Simulation summary

1. Ru2LaKO6 (space group P4/mmm, no. 123), [100]–[001] shear strain: +2.25%: MACE-MPA-0 (machine-learned potential) ΔE vs. the undeformed cell 1.238 meV per atom, tangential stress 1.382 GPa
2. ordered Rb0.5K0.5MgF3 (space group Fm-3m, no. 225): PW91 calculated bandgap 7.40 eV
3. Al2ZnPt (space group P-3m1, no. 164): PET-OMAD-S (machine-learned potential) E_f -0.43 eV per atom
4. ordered Sn0.5Ge0.5Si2N4 (space group Pm, no. 6): HSE03 calculated minimum vertical band gap 4.142 eV
5. Sn2ZrMg3O9 (space group P-3m1, no. 164): GGA-PBE hole eff. mass (directional harmonic avg.) 1.780 m₀
6. ordered W0.25Mo0.75S2 (space group P-6m2, no. 187), uniaxial [11-20] strain of +1.5%: optB88-vdW (remark: doubtful) conduction-band effective mass 0.62 m₀
7. Zr3Sr2BaO9 (space group P4/mmm, no. 123): r2SCAN+rVV10 calculated minimum vertical band gap 4.098 eV
8. PbCaZrTiO6 (space group F-43m): GGA-PBE E_f -2.75 eV per atom
9. FeOCl-type ZrNCl: PBE+D3(BJ) density ρ 3.984 g/cm3, nearest-neighbor distance averaged over all atoms 2.296 angstrom, lattice parameter a 3.529 angstrom, cell parameter along the b axis 4.124 angstrom, lattice constant c 8.058 angstrom, ⟨dNN⟩ (Cl site, 2-fold coordination) 2.608 angstrom
10. SnHfO4 (space group Cmmm, no. 65): PET-OMat-S (machine-learned potential) cell volume per atom 12.7 Å^3/atom
11. NbTe2, sheet: revPBE calculated bandgap 0.00 eV
12. Al2CoRh (space group P4/mmm, no. 123), uniaxial [100] strain of -0.75%: LDA calculated bandgap 0.00 eV
13. PtRh (space group R-3m, no. 166): GGA-PBEsol lattice parameter a 2.725 angstrom, lattice constant c 13.31 angstrom, density ρ 17.34 g/cm3, nearest-neighbor distance averaged over all atoms 2.720 angstrom, minimum distance from Pt to its nearest neighbors 2.720 angstrom, d_max from Pt to its first coordination shell 2.725 angstrom
14. Zn3CdMg2O6 (space group Cm, no. 8), uniaxial [001] strain of -0.75%: HSE06@PBE calculated minimum vertical band gap 2.816 eV
15. Fe5Co2 (space group Fmmm): GGA-PBE lattice parameter a 2.837 angstrom, cell parameter along the b axis 4.030 angstrom, lattice constant c 28.16 angstrom, density ρ 8.193 g/cm3, nearest-neighbor distance averaged over all atoms 2.456 angstrom, minimum distance from Fe to its nearest neighbors 2.453 angstrom
16. tetra-auricupride (CuAu), -1% biaxial strain parallel to (001): GGA-PBEsol cell volume per atom 14.4 Å^3/atom [experiment: unstrained CuAu (P4/mmm): volume = 14.39 Å³/atom (diffraction)]
17. zinc-blende AlN, under an applied pressure of 3 GPa: GGA-PBEsol (remark: doubtful) hole eff. mass (directional harmonic avg.) 0.665 m₀
18. MnCdCl4, two-dimensional structure: PBE+U ionization potential 7.28 eV
19. ScAlO3 (space group R3), R3 order with 50% unlike pairs: PBE+D2 (remark: doubtful) hole eff. mass (directional harmonic avg.) 1.478 m₀
20. Mg2CaAs2 (space group P-3m1, no. 164), +1.6% biaxial strain parallel to (0001): HSE06@PBE calculated bandgap 1.79 eV
21. Ni2NF (space group P-4m2, no. 115): LDA average Fermi velocity 1.684 10⁵ m/s
22. VMnO4 (space group Cmmm, no. 65), +2% biaxial strain parallel to (001): GGA-PBE d_max from V to its first coordination shell 1.958 angstrom, strain perpendicular to the (001) plane -1.276 %
23. La2GeBr2, sheet, +0.8% biaxial strain in its plane: TPSS ΔE vs. the undeformed cell -0.808 meV per atom, mean normal membrane stress (tension positive) 0.576 N/m
24. ordered NiSi0.25Ge0.75 (space group Pm, no. 6), uniaxial [010] strain of +2%: r²SCAN cell volume per atom 13.0 Å^3/atom
25. CoMgTe2 (space group P-4m2, no. 115): revPBE (remark: not the ground state; doubtful) magnetic moment per atom 0.73 Bohr magnetons per atom
26. Sr2HfTiO6 (space group I4/m), -1% uniaxial strain along [110]: GGA-PBE lattice constant c 8.143 angstrom, density ρ 6.367 g/cm3, nearest-neighbor distance averaged over all atoms 2.116 angstrom, minimum distance from Hf to its nearest neighbors 2.065 angstrom, d_max from Hf to its first coordination shell 2.081 angstrom, mean lateral strain ε_lat 0.209 %
27. WTaN2 (space group Pmm2, no. 25), +1% biaxial strain parallel to (010): MACE-MPA-0 (machine-learned potential) (remark: without LO-TO splitting) highest optical phonon frequency at Γ 506 cm^-1
28. Ti2PbSrO6 (space group I-42m, no. 121), +1% biaxial strain parallel to (001): GGA-PBEsol (remark: doubtful) conduction-band effective mass 0.61 m₀
29. SnMo3S5Se3 (space group P3m1, no. 156), uniaxial [11-20] strain of -2%: GFN1-xTB (tight binding) (remark: doubtful: it relaxed to a cell whose proportions differ from the given one's by over 8%) ΔE vs. the undeformed cell 3.111 meV per atom, axial stress under uniaxial loading (tensile positive) -3.041 GPa
30. Al2ScLuO6 (space group R3, no. 146): MACE-MPA-0+D3(BJ) (machine-learned potential) E_f -3.53 eV per atom
31. VMoCo2P4 (space group P-6m2, no. 187), uniaxial [0001] strain of +1.5%: GGA-PBE calculated bandgap 0.00 eV
32. NiPt2CoSi4 (space group Pm, no. 6), uniaxial [001] strain of -3%: GGA-PBEsol density of states within about 0.2 eV of the Fermi energy 0.258 states/eV per atom, ΔE vs. the undeformed cell 8.023 meV per atom, axial stress under uniaxial loading (tensile positive) -6.246 GPa